Computed values

DFT (PBEsol) gives orthorhombic BaCeO3 [Pnma] a cell volume per atom of 16.7 Å3/atom. In the lab, BaCeO3 (Pnma) shows a volume of 16.92 Å³/atom (diffraction).
DFT-LDA gives a two-dimensional structure of monoclinic ordered Sb2S1.5Se1.5 [P2/m] (2 layers) a CBM depth below vacuum of 5.07 eV.
optB88-vdW gives monoclinic InGaAl5PAs6 [Cm] a m_e* of 0.09 m₀.
DFT (PBEsol) gives monoclinic BiSbSTe2 [Cm] (remark: doubtful: the gap is so narrow that the bands may be inverted) a m_e* of 0.27 m₀.